compound	space group	system	theory	remark	result	observed
Ba₂MnO₄	#139	-	DFT (r2SCAN)	-	ΔEf -2.66 eV per atom	-
La₁₂Ag₃InGe₄S₂₈(112̄2) slab	#143	-	DFT (r2SCAN)	perhaps lowered by a distortion	specific surface energy 0.61 J m⁻²	-
CaTiSb₂	#166	-	r²SCAN+rVV10	-	ΔEf -0.81 eV per atom	-
SrAlF₅	#14	-	DFT (r2SCAN)	-	ΔEf -4.06 eV per atom	-
ScAsS	Pnma	(210) surface	DFT (r2SCAN)	-	VBM depth below vacuum 5.34 eV	-
Sc5Te4Se	C2/m	-	DFT (r2SCAN)	-	shear modulus 34 GPa; Young's modulus (Y) 87 GPa	-
GaGeO₂(0001) slab	#166	-	DFT (r2SCAN)	-	workfunction 4.69 eV	-
Dy₂Se₃	#70	neutral Va_Se center, Se-rich	DFT (r2SCAN)	-	formation energy 4.52 eV	-
Ca2ZnGe	P21/m	element: Zn, temperature: 900, vacancies: 2	PET-MAD, by classical dynamics	an upper limit	base-10 logarithm of the zinc tracer diffusivity D* (or its upper bound) at 900 K and 2% vacancies on the Zn sublattice, by MD using a universal MLIP -8.15 cm²/s; log₁₀ σ_Zn (ionic, 900 K, 2% of Zn sites vacant, universal-potential MD, value or upper limit) -3.26 S/cm	-
Ni₂PtSi	#127	-	DFT (r2SCAN)	-	density 11.83 g/cm^3; E_compound − E_competing phases 29 meV atom⁻¹; cohesive energy (E_coh) 5.39 eV per atom; DOS at the Fermi level 0.29 per eV per atom	-
Mg₂GeSiN₄	#82	-	DFT (r2SCAN)	-	bulk modulus 175 GPa	-
YZrRh₂	#225	-	DFT (r2SCAN)	-	shear modulus 26.3 GPa; Young's modulus (Y) 74.2 GPa	-
CeNiRh₂B(001) slab	#99	-	the study of adsorption in HSE06+D4 (starting from r²SCAN's structures)	-	energy change on nitrogen adsorption using the HSE06 hybrid functional with Grimme's D4 dispersion -1.44 eV; energy change on oxygen adsorption using the HSE06 hybrid functional with Grimme's D4 dispersion -1.86 eV; ΔE_N* − ΔE_O* at the HSE06-D4 level 0.413 eV	-
Y₆In₂O	#225	-	DFT (r2SCAN)	-	ΔEf -0.99 eV per atom	-
Ba16Co15RhO48	P-1	-	r²SCAN+U	-	mean atomic volume 13.4 Å3/atom	-
HgZn7In8P8S8	P1	(-341) surface	DFT (r2SCAN)	-	specific surface energy 0.57 J m⁻²	-
YNbN₂	#194	-	r²SCANh	-	calculated smallest direct band-gap energy Eg,dir 0.81 eV; calculated Eg (with SOC) 0.44 eV; density 7.20 g/cm^3; E_compound − E_competing phases 4 meV atom⁻¹	-
FeVSbO6	P42nm	-	r²SCAN+U	the magnetic order is undecided	total magnetic moment per atom 0.00 Bohr magnetons per atom	-
K₃BS₃	#14	-	r²SCAN+rVV10	-	mean atomic volume 25.3 Å3/atom	volume = 25.76 Å³/atom (diffraction)
D022 Pd₃In(111) slab	-	-	DFT (r2SCAN)	-	specific surface energy 1.50 J m⁻²	-
BeSiAsP	#24	-	hybrid DFT (HSE06)	-	calculated electronic band gap 1.50 eV	-
rock-salt PbTe	-	-	HSEsol	-	ΔEf -0.45 eV per atom	formation enthalpy = -70.3 kJ/mol
monoclinic Y₂O₃	#12	-	r²SCAN, with faces that a learned potential relaxed and DFT didn't	-	5 nm particle formation energy from slabs optimized with a machine learning potential rather than DFT -3.694 eV per atom	-
Ba4As4Se11	Pnnm	-	r²SCAN+rVV10	-	total magnetic moment per atom 0.00 Bohr magnetons per atom	-